DFT results

| crystal | space group | system | method | remark | atomic volume [Å³ per atom] | experiment |
|---|---|---|---|---|---|---|
| tetragonal VTaGe | I4/mmm, #139 | - | r2SCAN | - | 16.1 | - |
| tetragonal Zr8Cu2AsP | P4/m, #83 | external pressure of 20 GPa | r2SCAN | - | 16.9 | - |
| tetragonal ScAgIn2 | P4/mmm, #123 | P4/mmm configuration, 33% heteroatomic pairs | PBEsol | - | 20.4 | - |
| rhombohedral Ca2AuP | R3m, #160 | - | WC | - | 25.6 | - |
| trigonal SnZnTe2 | P3m1, #156 | - | PBEsol+D3(BJ) | - | 30.2 | - |
| rhombohedral Ni3AgCu2Au2 | R3m, #160 | - | r2SCAN | - | 13.3 | - |
| IrAl2 | Fm-3m | +2% uniaxial strain along [111] | LDA | - | 16.5 | - |
| tetragonal VCrPt6 | P4/mmm, #123 | +0.75% equibiaxial strain in (001) | PBEsol | - | 14.6 | - |
| rhombohedral In2CO | R-3m, #166 | - | PBEsol | - | 14.7 | - |
| Co4CuAl3 | Pmmm | at 1.5 GPa | PBEsol | - | 11.0 | - |
| rhombohedral CaCu2Al | R-3m, #166 | - | MACE-MPA-0 (machine-learned potential) | - | 19.6 | - |
| anatase titanium(IV) oxide | - | +1% equibiaxial strain in (001) | PBEsol | - | 11.4 | unstrained TiO2 (I41/amd): volume = 12.01 Å³/atom (diffraction) |
| cubic Pb2CdSeO6 | Fm-3m, #225 | - | rev-vdW-DF2 | - | 13.1 | - |
| cubic potassium metatantalate | - | +1% equibiaxial strain in (110) | PBEsol | - | 12.9 | unstrained KTaO3 (Pm-3m): volume = 12.69 Å³/atom (298 K, diffraction) |
| hexagonal ZrPo | P63/mmc, #194 | +0.5% strain applied along the [1-100] axis | PBEsol+SOC | - | 25.2 | unstrained ZrPo (P63/mmc): volume = 24.30 Å³/atom (diffraction) |
| rhombohedral V4IrNi3 | R-3m, #166 | external pressure of 1.5 GPa | r2SCAN | doubtful | 12.5 | - |